{"formula": "K2Mn2V9O17", "sg": "P21/m", "xc": "r²SCAN+U", "volume [Å³/atom]": 12.2}
{"formula": "orthorhombic NaLi₂As", "sg": "Pnma, #62", "xc": "r²SCAN+rVV10", "volume [Å³/atom]": 18.9}
{"formula": "cubic CaTe₂", "sg": "Pa3̄, #205", "xc": "GGA-PBE", "volume [Å³/atom]": 36.6}
{"formula": "orthorhombic Na₃Ca(SO₄)₂F", "sg": "I222, #23", "xc": "GGA-PBEsol", "volume [Å³/atom]": 13.7}
{"formula": "tetragonal GdTcO₄Br₂", "sg": "I4̄m2, #119", "xc": "r²SCAN+rVV10", "volume [Å³/atom]": 22.4}
{"formula": "LiCr2F6", "sg": "P42/mmc", "xc": "r²SCAN+U", "volume [Å³/atom]": 13.2}
{"formula": "CaCoGe2", "sg": "P21/m", "xc": "r²SCAN", "volume [Å³/atom]": 18.0}
{"formula": "Mn2TiO5", "sg": "Cmc21", "xc": "r²SCAN+U", "volume [Å³/atom]": 11.5}
{"formula": "tetragonal Na₃Tl₄Pb", "sg": "I4̄2d, #122", "xc": "r²SCAN", "volume [Å³/atom]": 28.0}
{"formula": "triclinic MnFeOF₅", "sg": "P1, #1", "xc": "r²SCAN+rVV10", "volume [Å³/atom]": 11.2}
{"formula": "orthorhombic NaAuSn", "sg": "Pnma, #62", "xc": "GGA-PBE", "volume [Å³/atom]": 24.2, "experimental value": "volume 22.83 Å³/atom (diffraction)"}
{"formula": "tetragonal BaZn₄", "sg": "I4/mmm, #139", "xc": "r²SCAN", "volume [Å³/atom]": 21.8}
{"formula": "LiFeH3", "sg": "Pm-3m", "xc": "r²SCAN", "volume [Å³/atom]": 6.6}
{"formula": "rhombohedral NiF₃", "sg": "R3̄c, #167", "xc": "GGA-PBE", "volume [Å³/atom]": 11.4}
{"formula": "Tl3Hf2O4F3", "sg": "I4/mmm", "xc": "r²SCAN", "volume [Å³/atom]": 16.7}
{"formula": "orthorhombic CaSc₃ZrSi₅", "sg": "Ama2, #40", "xc": "GGA-PBE", "volume [Å³/atom]": 19.0}